We ran LDA (VWN) on Cu$_{3}$V (Pm-3m, #221) and found that its density of states within about 0.2 eV of the Fermi energy is 0.735 states/eV per atom, its ⟨v$_{F}$⟩ is 3.223 10⁵ m/s, its spin polarization ratio near the Fermi energy is -12.55 % and its highest spin moment of any atom is 1.963 Bohr magnetons.

When BaMgAl3 (I-4m2) is calculated with AM05, the density of states within about 0.2 eV of the Fermi energy is 0.356 states/eV per atom.

When awaruite (FeNi$_{3}$) is calculated with DFT-HSE06, the density of states within about 0.2 eV of the Fermi energy is 0.176 states/eV per atom, the spin polarization ratio near the Fermi energy is 49.96 % and the highest spin moment of any atom is 3.569 Bohr magnetons. Measurements on it find an ordered moment of 2.75 μB (for Fe, neutron diffraction).

We ran DFT-HSE06 on AuLaSnZn$_{2}$ (I4mm, #107) and found that its density of states within about 0.2 eV of the Fermi energy is 0.349 states/eV per atom.

We ran r2SCAN+SOC on BaAsF (Cmcm) (+2% biaxial strain in the (001) plane) (remark: doubtful) and found that its density of states within about 0.2 eV of the Fermi energy is 0.171 states/eV per atom.

When Ti5Cu (Cmmm) (on the lattice of V5Cu) is calculated with HISS, the density of states within about 0.2 eV of the Fermi energy is 0.717 states/eV per atom.

We ran DFT (LDA) on MoSe$_{4}$Ta$_{2}$Te$_{2}$ (P3m1, #156) (under uniaxial strain of -3.6% in the [11-20] direction) and found that its density of states within about 0.2 eV of the Fermi energy is 0.616 states/eV per atom.

When Au$_{4}$SbSn (P4/mmm, #123) is calculated with HISS+SOC, the density of states within about 0.2 eV of the Fermi energy is 0.260 states/eV per atom.

When Al$_{3}$Co$_{2}$ (P-3m1, #164) is calculated with r2SCAN+rVV10, the density of states within about 0.2 eV of the Fermi energy is 0.752 states/eV per atom.

We ran DFT-r2SCAN on ZrZnAl2 (P4/mmm) (at 1.5 GPa) and found that its density of states within about 0.2 eV of the Fermi energy is 0.228 states/eV per atom and its ⟨v$_{F}$⟩ is 8.857 10⁵ m/s.

We ran DFT-r2SCAN on Pb$_{2}$Y (Cmcm, #63) and found that its density of states within about 0.2 eV of the Fermi energy is 0.446 states/eV per atom.

We ran DFT-PBEsol on InSiTi$_{6}$ (P-6m2, #187) and found that its density of states within about 0.2 eV of the Fermi energy is 0.840 states/eV per atom.

When orthorhombic CuO$_{2}$Sr ((010)-plane biaxial strain: -1%) is calculated with DFT-r2SCAN (remark: doubtful: a missing or small moment may come from starting with too little spin, or none), the density of states within about 0.2 eV of the Fermi energy is 0.169 states/eV per atom.

We ran r2SCAN+D3(BJ)-ATM on GaHf$_{2}$N (R-3m, #166) and found that its density of states within about 0.2 eV of the Fermi energy is 0.337 states/eV per atom and its ⟨v$_{F}$⟩ is 5.654 10⁵ m/s.

We ran DFT-PBEsol on Al$_{2}$Pt$_{5}$Sc (I4/mmm, #139) (lattice parameters set to YPt$_{5}$Al$_{2}$ values) and found that its density of states within about 0.2 eV of the Fermi energy is 0.214 states/eV per atom.

When ruthenium monosilicide (P4/nmm, #129) is calculated with DFT (LDA), the density of states within about 0.2 eV of the Fermi energy is 0.537 states/eV per atom and the ⟨v$_{F}$⟩ is 3.412 10⁵ m/s.